Sr2IrPdN2 (strontium iridium palladium nitride) in No. 47
functional: LDA
volume: 18 Å³ per atom

Sr2SnS3Se in No. 40
functional: PBEsol0+SOC
calculated band gap: 3.9 eV

Tl2TiBr6 (thallium titanium bromide) in No. 12
functional: PBEsol
remark: without LO-TO splitting
highest zone-center phonon frequency: 249 cm⁻¹

SrAuAs (strontium gold arsenide) in No. 187
functional: AM05
density of states within about 0.2 eV of the Fermi level: 0.248 states/eV per atom
mean Fermi velocity: 3.857 10⁵ m/s

Sr2HFCl2 in No. 115
functional: optPBE-vdW
elastic constant C33: 65.53 GPa
elastic constant C44: 26.52 GPa
Poisson's ratio (Hill average): 0.271
longitudinal speed of sound in a polycrystal: 4.658 km/s
transverse speed of sound in a polycrystal: 2.612 km/s
elastic Debye temperature: 318.0 K

ordered Sc0.25Ga0.5Al0.25N in No. 38, uniaxial [100] strain of -0.75%
functional: PBEsol
energy relative to the unstrained cell: 0.573 meV/atom
uniaxial stress, positive in tension: -1.819 GPa

strontium aluminum tantalate in No. 87
functional: r²SCAN
elastic constant C33: 324.6 GPa
elastic constant C44: 132.1 GPa
Poisson's ratio (Hill average): 0.239
longitudinal speed of sound in a polycrystal: 7.178 km/s
transverse speed of sound in a polycrystal: 4.205 km/s
elastic Debye temperature: 609.6 K

CuTaO3 (copper tantalum oxide) in No. 12
functional: r²SCAN
volume: 14 Å³ per atom

AsP3 in No. 146
functional: PBEsol
remark: doubtful
static dielectric constant: 23

SnPt2Se6 (tin platinum selenide) in No. 164, +1% isotropic strain within the (0001) plane
functional: r²SCAN+D3(BJ)
volume: 23 Å³ per atom

LuScTe2BrCl in Pmm2, -3% biaxial strain in the (001) plane
functional: rVV10
calculated smallest direct gap: 0.481 eV

SrAuLiSi2 (strontium gold lithium silicide) in No. 119
functional: r²SCAN
density of states within about 0.2 eV of the Fermi level: 0.323 states/eV per atom
Drude plasma energy (mean over directions): 4.782 eV
Drude plasma energy (in the basal plane): 4.459 eV
Drude plasma energy (along c): 5.368 eV
resistivity times mean free path, ρλ (mean over directions): 16.01 10⁻¹⁶ Ω m²
resistivity times mean free path, ρλ (in the basal plane): 18.00 10⁻¹⁶ Ω m²

InSiO3 in No. 162
functional: HLE16
mean electron effective mass: 0.38 electron masses

Mo3Ni in Pm-3n
functional: EAM (force field)
lowest optical phonon at the zone centre (negative if imaginary): 142.5 cm⁻¹

ordered Cs1.5Li1.5Bi in No. 166
functional: LDA
lowest optical phonon at the zone centre (negative if imaginary): 32.50 cm⁻¹

ordered Mg0.5Zn0.5S0.5Se0.5 in No. 25, external pressure of 2 GPa
functional: PET-MAD-S 1.6 (machine-learned potential)
mean lattice thermal conductivity at 300 K: 18.32 W/(m K)
mean lattice thermal conductivity at 300 K with a single isotope of each element: 19.56 W/(m K)

HP3-silicon disulfide
functional: RPA@r²SCAN
formation energy: -0.9 eV per atom
measured: SiS2 (Ibam): formation enthalpy = -250 kJ/mol, or -0.88 eV/atom (298 K, thermochemical tables)

InCdGaF6 (indium cadmium gallium fluoride) in No. 149
functional: PBEsol
elastic Debye temperature: 198.0 K

RbZn2BO3Cl2 in No. 155
functional: MACE-MPA-0 (machine-learned potential)
formation energy: -2.0 eV per atom

ordered MoS0.75Se0.25Te in No. 156
functional: BEEF-vdW
formation energy: -0.3 eV per atom

YCuMnGe2 (yttrium copper manganese germanide) in No. 119, uniaxial [110] strain of +1.5%
functional: LDA
net magnetic moment: 0.6 μB per atom

HgBiOS in No. 5
functional: PBEsol
transverse speed of sound in a polycrystal: 1.478 km/s
elastic Debye temperature: 178.2 K

Sc-Nb-Co compound ScNbCo4 in No. 216, +2% isotropic strain within the (110) plane
functional: PET-OMat-S (machine-learned potential)
energy relative to the unstrained cell: 8.812 meV/atom
mean in-plane stress, positive in tension: 5.097 GPa

ScZnGaSi (scandium zinc gallium silicide) in No. 47, keeping the ScZnGaAl lattice
functional: HSE06
calculated band gap: 0.0 eV

C4SiGe5 in Cm
functional: GFN1-xTB (tight binding)
shear modulus (Hill average): 60.17 GPa
Young's modulus (Hill average): 154.9 GPa
Poisson's ratio (Hill average): 0.287
Vickers hardness (empirical estimate): 9.085 GPa
longitudinal speed of sound in a polycrystal: 6.314 km/s
transverse speed of sound in a polycrystal: 3.451 km/s

Zr3N2 (zirconium nitride) in No. 167
functional: HSE12
volume: 14 Å³ per atom

krypton in No. 223, external pressure of 3 GPa
functional: HSE06+D3
lattice constant a: 6.634 Å
density: 3.813 g/cm³
mean distance to the nearest neighbour: 3.415 Å
shortest distance from Kr to its first shell of neighbours: 3.317 Å
longest distance from Kr to its first shell of neighbours: 4.062 Å
change in volume: -37.45 %
measured: Kr (fcc, Fm-3m) at ambient pressure: density = 3000 kg/m³

In6AlAs7 (indium aluminum arsenide) in No. 119
functional: r²SCAN
hole mass (harmonic mean over directions): 0.069 m_e

K2SeI4 in No. 139, shear strain of +3.38% between the [001] and [110] directions
functional: HSE06
calculated band gap: 2.2 eV

Cs2Al2As2S in No. 12, external pressure of 8 GPa
functional: PBEsol
volume: 24 Å³ per atom

Sr-Pd-Ga compound Sr2PdGa3 in No. 25
functional: r²SCAN
calculated band gap: 0.0 eV

LiClF in No. 139
functional: BLYP
volume: 16 Å³ per atom